## zinc-blende CdSe [F-43m], -1.6% uniaxial strain along [001]
rSCAN results
hole mass (harmonic mean over directions): 0.218 m_e
energy relative to the unstrained cell: 0.564 meV/atom
uniaxial stress, positive in tension: -0.379 GPa
expt.: unstrained CdSe (P63mc): hole mass = 0.6 m_e (density-of-states)

## rock-salt CaSe, uniaxial [001] strain of +2.25%, laterally clamped
GLLB-SC results
hole mass (harmonic mean over directions): 0.485 m_e

## Co2P [Fm-3m, #225]
SevenNet-0 (machine-learned potential) results
bulk modulus: 202 GPa

## ScAlN2 [P3m1], +0.8% biaxial strain in the (0001) plane
PBEsol results
shear modulus (Hill average): 58.94 GPa
Young's modulus (Hill average): 156.8 GPa
elastic constant C11: 267.2 GPa
elastic constant C12: 126.6 GPa
elastic constant C13: 132.8 GPa

## ordered TaAs0.75P0.25 [C2, #5]
PBEsol results
mean distance from P to its 6 nearest neighbours: 2.559 Å
mean distance from As to its 6 nearest neighbours: 2.590 Å

## L12 Pt3Sn [Pm-3m]
AM05 results
calculated band gap: 0.00 eV

## InCuAu [F-43m, #216]
PBEsol results
density of states within about 0.2 eV of the Fermi level: 0.395 states/eV per atom
mean Fermi velocity: 10.96 10⁵ m/s
elastic constant C11: 96.02 GPa
elastic constant C12: 100.3 GPa
elastic constant C44: -1.74 GPa
Drude plasma energy (mean over directions): 8.236 eV

## half-Heusler SnNiHf [F-43m, #216], at 4 GPa
PBEsol results
calculated band gap: 0.40 eV
expt.: SnNiHf (F-43m): band gap = 0.49 eV (roughly, above 200 K, from the activation of conduction, on a single crystal)

## TaKO3 [Pm-3m, #221], -2% biaxial strain parallel to (001)
PBEsol results
volume: 12.3 Å³ per atom
expt.: unstrained TaKO3 (Pm-3m): volume = 12.69 Å³/atom (298 K, diffraction)

## ordered Sc0.25Ga0.5Al0.25N [P-4m2, #115]
PET-OMat-S (machine-learned potential) results
volume: 12.2 Å³ per atom

## WGeSi [P4/nmm, #129]
r2SCAN results
lowest optical phonon at the zone centre (negative if imaginary): 127.1 cm⁻¹

## Li3Sb [Fm-3m], -0.8% biaxial strain in the (001) plane
LDA results
electron effective mass: 0.38 electron masses

## Ga2AlBN4 [P-42m]
PBEsol results
volume: 9.6 Å³ per atom

## VW3 [Fm-3m]
PBEsol results
density of states within about 0.4 eV of the Fermi level: 0.450 states/eV per atom
shear modulus (Hill average): 128.1 GPa
Young's modulus (Hill average): 335.9 GPa
highest zone-centre vibration of the computed cell: 286.8 cm⁻¹
energy of mixing from V and W in the Im-3m structure: -87.56 meV/atom
Poisson's ratio (Hill average): 0.311

## HfWN2 [P-6m2]
PBEsol results
bulk modulus: 320 GPa

## cubic Rb2Se, at 2 GPa
PBEsol results
volume: 37.8 Å³ per atom
expt.: Rb2Se (Fm-3m) at ambient pressure: volume = 42.97 Å³/atom (diffraction)

## Zn2CaO3 [I4/mmm, #139]
PBEsol results
hole mass (harmonic mean over directions): 0.953 m_e

## WC-type NbN [P-6m2]
r2SCAN results
volume: 10.9 Å³ per atom
expt.: volume = 10.44 Å³/atom (diffraction)

## GaSrGeH [P3m1, #156]
r2SCAN results
lattice constant a: 4.214 Å
lattice constant c: 4.997 Å
density: 4.990 g/cm³

## Nb2ZrCN2 [I4/mmm, #139]
PET-MAD-S 1.6 (machine-learned potential) results
remark: without LO-TO splitting
highest zone-center phonon: 617 cm⁻¹

## rock-salt KF, -1.5% biaxial strain parallel to (001)
PBE0@PBE results
calculated smallest direct gap: 9.283 eV
expt.: unstrained KF (rock salt, Fm-3m): band gap = 10.8 eV (mostly low-temperature values)

## Nb3Au5 [Im-3m]
LDA results
remark: doubtful: the cell and its end members may not have kept one structure
energy of mixing from Nb and Au in the Im-3m structure: 124.9 meV/atom

## LiRbO [P4/nmm, #129]
PET-OMAD-S (machine-learned potential) results
remark: doubtful: it relaxed to a cell whose proportions differ from the given one's by over 8%
lowest optical phonon at the zone centre (negative if imaginary): 55.79 cm⁻¹

## Ge3C [P-4m2]
PBEsol results
volume: 16.8 Å³ per atom